Calculated properties

compound & symmetry & theory & V/N [Å³ per atom] & measured \\
\hline
Np$_3$Ga$_8$ & P6/mmm, No. 191 & DFT-r2SCAN & 22.1 & - \\
rubidium tetrafluoroferrate(III) & P4/mmm, No. 123 & r2SCAN+U & 16.2 & RbFeF4 (Pbcm): volume 15.10 Å³/atom (diffraction) \\
LaGdI$_6$ & R$\bar{3}$, No. 148 & r2SCAN+rVV10 & 47.8 & - \\
Cs$_4$CoH$_6$ & Im$\bar{3}$m, No. 229 & r2SCAN+rVV10 & 27.2 & - \\